Experimentally, Mg0.4Cd0.6Te (alloy, F-43m) has a band gap of 2.35 eV (film, 5 K). HSE predicts that ordered Mg₀.₄Cd₀.₆Te (space group C2) has a computed min. direct gap of 2.195 eV.

HSE predicts that the (010) Ag₂HgSiSeTe₃ surface (space group Cm) (film thickness 13.1 Å) has a computed min. direct gap of 1.590 eV.

Experiment gives MgGeN2 (Pna21) a band gap of 4.28 eV (film, optical transmittance). GGA-PBEsol gives a (010)-oriented surface of magnesium germanium nitride (MgGeN₂) (space group P2₁/c) (film thickness 9.8 Å) a computed min. direct gap of 2.159 eV.

HSE gives the (100) surface of InGaNSb (space group Pmn21) (5.7 Å film) a computed min. direct gap of 1.455 eV.

HSE gives Zn₃SeTe₂ (space group Cc) a computed min. direct gap of 2.077 eV.

Experimentally, Mg2GeO4 (spinel, Fd-3m) has an optical gap of 5.1 eV (film, spectroscopic ellipsometry). HISS predicts that a (001)-oriented surface of magnesium orthogermanate (Mg₂GeO₄) (space group Fddd) (film thickness 8.1 Å) has a computed min. direct gap of 5.526 eV.

HSE predicts that the (11-20) surface of SrCaZn2Si2 (space group P-3m1) (4.2 Å film) has a computed min. direct gap of 0.284 eV.

GW (G0W0 from r2SCAN) gives strontium selenate (SrSeO₄) (space group I4₁/a) a computed min. direct gap of 7.120 eV.

HSEsol predicts that the (111) surface of Ra2Sn (space group Fm-3m) (19.6 Å film) has a computed min. direct gap of 0.629 eV.

HSE gives the (100) ordered Hg₀.₇₅Zn₀.₂₅Te surface (space group I4̄2m) (film thickness 6.4 Å) (remark: doubtful: the cells may differ in a second way, such as a distortion that only some of them made, so their differences needn't come from the stated change) a computed min. direct gap of 1.863 eV.

In the lab, bulk PbSe0.5Te0.5 (alloy, Fm-3m) shows a band gap of 0.3 eV (300 K, optical gap). HSEsol predicts that the (100) surface of Pb2SeTe (space group Pmn21) (11.1 Å film) (remark: doubtful: the cells may differ in a second way, such as a distortion that only some of them made, so their differences needn't come from the stated change) has a computed min. direct gap of 1.187 eV.

optPBE-vdW gives a (010)-oriented surface of potassium gold selenide KAuSe (space group Cmcm) (film thickness 16.3 Å) a computed min. direct gap of 1.789 eV.

HSE predicts that Rb2O (space group R-3m) has a computed min. direct gap of 1.680 eV.

HSE gives the (112̄0) ordered Rb₀.₈K₀.₂H surface (space group R3̄m) (film thickness 4.1 Å) a computed min. direct gap of 3.170 eV.

GGA-PBEsol gives the (100) surface of AgVF6 (space group C2/m) (11.8 Å film) a computed min. direct gap of 1.019 eV.

HSE12 gives the (100) surface of ScSeS (space group P-1) (3.7 Å film) a computed min. direct gap of 1.835 eV.

HISS predicts that the (11-20) surface of RaSr2S3 (space group P-3m1) (8.7 Å film) has a computed min. direct gap of 3.337 eV.

HSE12s gives a (010)-oriented surface of mercury thallium tin iodide HgTl₂SnI₄ (space group C2/m) (film thickness 4.6 Å) a computed min. direct gap of 2.916 eV.

HSE12s gives a (110)-oriented surface of gallium orthotantalate (GaTaO₄) (space group C2/m) (film thickness 3.6 Å) a computed min. direct gap of 5.738 eV.

In experiments on LaBS3 (Pna21), the band gap is 2.9 eV (powder, diffuse reflectance). HISS predicts that LaBS₃ (space group P2₁/m) has a computed min. direct gap of 2.677 eV.

r²SCAN predicts that the (11-20) surface of ZnMoN2 (space group P63mc) (7.2 Å film) has a computed min. direct gap of 0.260 eV.

HSE06@PBE predicts that the (010) ordered Ge₀.₅Si₀.₅O₂ surface (space group Pc) (film thickness 14.2 Å) has a computed min. direct gap of 4.967 eV.

HSE gives the (10-11) surface of CaMg2P2O8 (space group P-3) (7.7 Å film) a computed min. direct gap of 6.129 eV.

HISS+SOC gives the potassium palladium hydride KPdH (space group Cmcm) a computed min. direct gap of 2.166 eV.